BaAu (space group R-3m)
functional: DFT-r2SCAN
atomic volume: 41.5 Å³ per atom
observed: BaAu (Pnma): volume = 32.83 Å³/atom (diffraction)

Al5P4Sb (space group R3m, No. 160)
functional: DFT-PBEsol
DOS near EF (about ±0.2 eV): 0.056 states/eV per atom
G_VRH: 37.74 GPa
E_Hill: 97.24 GPa
elastic stiffness coefficient c11: 130.2 GPa
elastic stiffness coefficient c12: 51.45 GPa
elastic stiffness coefficient c13: 43.58 GPa

V3MoSi2Ge2 (space group Pmm2)
functional: DFT-PBEsol
atomic volume: 13.8 Å³ per atom

Co2NiAl3 (space group C2/m)
functional: BEEF-vdW
minimum optical phonon frequency ω_min at the Γ point (imaginary modes negative): 157.2 cm⁻¹

Rb2MgCdF6 (space group Fm-3m, No. 225), under biaxial strain of +0.75% in the (001) plane
functional: DFT-r2SCAN
minimum optical phonon frequency ω_min at the Γ point (imaginary modes negative): 84.89 cm⁻¹
mean high-frequency relative permittivity: 2.211
directionally averaged long-wavelength refractive index: 1.487
ne − no: -0.001

Y2HfTi3Ir4 (space group C222), +1.6% uniaxial strain along [100], other dimensions held
functional: DFT-PBEsol
remark: without LO-TO splitting
maximum zone-center phonon frequency (no LO-TO splitting): 317 cm⁻¹

Pb2Sn2SeSTe2 (space group Pm, No. 6)
functional: vdW-DF-cx
atomic volume: 29.2 Å³ per atom

cubic perovskite CsYbCl3 (space group Pm-3m, No. 221), uniaxial strain ∥ [110]: +1.6%
functional: DFT (LDA)
calculated band gap Eg: 0.69 eV